DFT results

When CaPdPtGe2 (I-4m2) is calculated with DFT-r2SCAN, the formation energy is -0.77 eV per atom. We ran BEEF-vdW on NbIrCuAl (P4/nmm) and found that its DOS near EF (about ±0.4 eV) is 0.672 states/eV per atom and its relative energy vs. F-43m ordering is 78.21 meV/atom. When unstrained MnSiN2 (Pna21) is measured, the band gap is 3.5 eV (powder, diffuse reflectance). We ran DFT-HSE06 on MnSiN2 (P63/mmc) (on the lattice of MnCN2) and found that its calculated bandgap energy is 0.00 eV. When hexagonal perovskite BaNiO3 (biaxially strained by +2% in the (11-20) plane) is calculated with PET-OMAD-S+D3(BJ) (machine-learned potential), the strain energy is 6.469 meV/atom and the average of the two in-plane principal stresses (tension taken as positive) is 4.002 GPa. We ran optB88-vdW on SnGeTe3 (P-31m) (biaxially strained by -3% in the (0001) plane) and found that its average volume per atom is 32.4 Å³/atom. When La4Cu4O4SSe3 (P4mm) is calculated with MS1, the calculated minimum vertical band gap is 1.821 eV. When SnGeO3 (R-3) (-1% [11-20] uniaxial strain) is calculated with rev-vdW-DF2, the calculated bandgap energy is 2.22 eV. When BiTe2I4 (P-1) is calculated with r2SCAN+D3(BJ) (remark: doubtful), the effective mass of electrons is 1.49 m_0. We ran DFT-PBEsol on PbSi8C (R3m) and found that its elastic constant C44 is 27.22 GPa, its Voigt-Reuss-Hill Poisson ratio ν_VRH is 0.319, its aggregate compressional wave velocity VP is 5.856 km/s, its transverse wave speed cT in a polycrystalline solid is 3.021 km/s and its Debye temperature from elastic constants is 374.2 K. We ran DFT-PBEsol on Sr2AgAuBi2 (P-4m2) (+2% strain along [100], no Poisson relaxation) and found that its DOS near EF (about ±0.2 eV) is 0.100 states/eV per atom, its strain energy is 2.608 meV/atom and its σ_uniaxial (tensile > 0) is 1.374 GPa. When Ti8Fe3Ag (P4/mmm) is calculated with HSE12s, the average volume per atom is 14.9 Å³/atom. When TaCr2Co5 (Cmmm) is calculated with r2SCAN+rVV10, the DOS near EF (about ±0.2 eV) is 1.064 states/eV per atom. Experimentally, C8H6F3NO (P-1) at ambient pressure has a volume of 10.30 Å³/atom (150 K, diffraction). We ran PET-OMat-S+D3(BJ) (machine-learned potential) on C8H6F3NO (P-1) (at p = 4.5 GPa) and found that its average volume per atom is 8.1 Å³/atom. We ran r2SCAN50 on ordered Ga0.625Al0.375P0.125Sb0.875 (Pmm2) and found that its calculated bandgap energy is 2.83 eV. We ran DFT-r2SCAN on BaLaTi2N5 (P4/mmm) (+1% [001] uniaxial strain) and found that its a is 3.967 Å, its c-axis length is 8.222 Å, its crystallographic density Dx is 5.672 g/cc, its mean nearest-neighbor separation is 2.149 Å, its minimum first-shell distance around N is 1.913 Å and its longest N–X distance (X = first-shell neighbor) is 2.047 Å. When Au12Bi3Sb (Fmm2) is calculated with DFT-PBEsol, the formation energy is 0.01 eV per atom. We ran DFT-PBEsol on Ba2CaTaO6 (C2/m) (biaxially strained by -1% in the (001) plane) and found that its DOS near EF (about ±0.2 eV) is 0.958 states/eV per atom, its strain energy is 1.647 meV/atom and its average of the two in-plane principal stresses (tension taken as positive) is -1.669 GPa. When Cu2CdSiS2Se2 (C2) (+2.25% shear strain between [100] and [010]) is calculated with DFT-HSE06, the mean nearest-neighbor separation is 2.277 Å, the minimum first-shell distance around Se is 2.286 Å and the longest Se–X distance (X = first-shell neighbor) is 2.657 Å. We ran MACE-MPA-0 (machine-learned potential) on AgZnGaSe3 (Cm) (+1.5% strain along [010], no Poisson relaxation) and found that its strain energy is 1.288 meV/atom and its σ_uniaxial (tensile > 0) is 1.079 GPa. When La2Pd4GeSb3 (P-4m2) is calculated with DFT-HSE06 (remark: doubtful: it includes the strain energy of another functional's geometry), the formation energy is -1.08 eV per atom. We ran rVV10 on C6H8N10O10 (P-1) (+0.8% biaxial strain in the (010) plane) and found that its strain energy is 0.149 meV/atom and its average of the two in-plane principal stresses (tension taken as positive) is 0.337 GPa. We ran AM05 on BaPb2Te3 (P-3m1) and found that its harmonic mean of the directional hole effective masses is 0.282 m_0. When Sb2Te3 (P-3m1) (+3% [1-100] uniaxial strain) is calculated with SCAN+rVV10 (remark: doubtful: the gap is so narrow that the bands may be crossed or inverted), the calculated minimum vertical band gap is 0.089 eV. In the lab, Ar (fcc, Fm-3m) at ambient pressure shows a density of 1.78 g/cm³. In the lab, Ar (hcp, P63/mmc) at ambient pressure shows a = 3.761, c = 6.143 Å (4 K, metastable). When hcp Ar (P63/mmc) (at 2 GPa) is calculated with HSE06+D3, the a is 3.521 Å, the c-axis length is 5.752 Å, the crystallographic density Dx is 2.148 g/cc, the mean nearest-neighbor separation is 3.521 Å, the minimum first-shell distance around Ar is 3.521 Å and the longest Ar–X distance (X = first-shell neighbor) is 3.522 Å. We ran DFT (LDA) on In2AlP2As (I4/mmm) and found that its calculated bandgap energy is 0.00 eV. We ran MACE-MPA-0 (machine-learned potential) on MoPt3 (P63/mmc) and found that its G_VRH is 108.6 GPa, its aggregate Young's modulus Y (VRH) is 287.0 GPa, its relative total energy (Pmmn phase taken as zero) is 46.62 meV/atom, its Voigt-Reuss-Hill Poisson ratio ν_VRH is 0.322, its aggregate compressional wave velocity VP is 4.723 km/s and its transverse wave speed cT in a polycrystalline solid is 2.419 km/s. When AlAg (R-3m) is measured, the volume is 17.18 Å³/atom (diffraction). When AlAg (Pmma) is calculated with MACE-MPA-0 (machine-learned potential), the average volume per atom is 16.7 Å³/atom. When Li5SbO5 (C2/m) is measured, the volume is 9.64 Å³/atom (diffraction). When Li5SbO5 (C2/m) is calculated with DFT-r2SCAN, the average volume per atom is 9.6 Å³/atom. When Ti6W5Al (Immm) (+3% uniaxial strain along [100]) is calculated with PET-OMat-S (machine-learned potential), the strain energy is 3.688 meV/atom and the σ_uniaxial (tensile > 0) is 2.624 GPa. We ran DFT-HSE06 on Sc6MnTeSe (P-62m) and found that its magnetization M is 0.11 Bohr magnetons per atom. When CrVZrN3 (P3m1) (biaxially strained by +1.5% in the (0001) plane) is calculated with DFT-PBEsol, the DOS near EF (about ±0.2 eV) is 0.489 states/eV per atom, the spin polarization near EF is -4.50 %, the maximum local spin moment is 2.262 μ_B, the magnetocrystalline anisotropy energy (positive for an easy axis) is 0.006 meV/atom, the Ku is 0.095 MJ/m³ and the orbital magnetic moment μL of the most magnetic species is -0.024 μ_B. When CaCoGa6 (P4/mmm) is calculated with MACE-MPA-0 (machine-learned potential), the G_VRH is 31.52 GPa, the aggregate Young's modulus Y (VRH) is 80.95 GPa, the elastic constant C11 is 105.9 GPa, the elastic constant C12 is 31.46 GPa, the elastic constant C13 is 45.81 GPa and the elastic constant C33 is 105.6 GPa.